DFT results

Q: What does DSH give for the neutral zinc vacancy (V_Zn) (site 2 of 3) in MgZn3O4 [Cc] (supercell size: 32 atoms) (remark: doubtful)?
A: The calculated widest gap in the density of states around E_F is 1.760 eV.
Measurements on Mg0.25Zn0.75O (alloy, wurtzite, P63mc) find a band gap of 3.8 eV (film, 300 K, optical absorption).

Task: estimate the HLE16 result for Cu substituting for Mg (next to 2 S and 2 Te) in Mg3Zn3S2Te4 [P1] (1 in 9).
Answer: total spin moment per cell 0.989 Bohr magnetons and largest on-site spin moment 0.229 Bohr magnetons

Task: estimate the r2SCAN result for Nb8Ir(100) surface [I4/mmm] (film thickness 14.5 Å).
Answer: calculated band gap 0.0 eV

Task: estimate the SevenNet-l3i5 (machine-learned potential) result for Ge substituting for Ga (site 1 of 3) in GaAlAsSb [Cm] (1 in 9).
Answer: energy of substitution 0.9 eV

Task: estimate the MS1 result for a neutral gallium-on-arsenic antisite defect (Ga_As) (site 7 of 8) in GaAl3As4 [P3m1] (supercell size: 64 atoms).
Answer: calculated widest gap in the density of states around E_F 0.444 eV and calculated E_LUMO − E_HOMO 0.000 eV
In the lab, undoped Ga0.25Al0.75As (alloy, F-43m) shows a band gap of 2.0 eV (300 K, indirect, Schottky barrier photoresponse).

Task: estimate the PBEsol result for BaMgO2(001) surface [Pnma] (film thickness 12.0 Å).
Answer: conduction band minimum below the vacuum level 1.9 eV

Q: What does r²SCAN-L give for the neutral ruthenium vacancy (V_Ru) (next to 1 C and 2 N) in Mo2Ru2CN [Pm] (pure-element reservoirs, 36-atom supercell) (remark: doubtful: it includes the strain energy of another functional's geometry)?
A: The defect formation enthalpy ΔH_f is 1.0 eV.

Q: What does AM05 give for a film with its surfaces parallel to the (001) planes of ScVSb (thickness: approx. 13 Å, indexing: ordered cell, substitution: Y for outermost Sc)?
A: The E_vac − E_F is 3.0 eV.

Q: What does PBEsol give for the (010) surface of MgCu2SiSSe3 [Cm] (7.9 Å film)?
A: The calculated minimum direct band gap is 1.765 eV.

Task: estimate the HSE06 result for the (001) surface of NiFe [I41/amd] (12.4 Å film).
Answer: calculated band gap 0.0 eV

Task: estimate the r2SCAN result for MoRu5 [Amm2].
Answer: mean density of states in a window of roughly ±0.4 eV centred on E_F 0.839 states/eV per atom

Task: estimate the HSE06 result for Zr2Nb2CN3 [R3m].
Answer: mean density of states in a window of roughly ±0.2 eV centred on E_F 0.263 states/eV per atom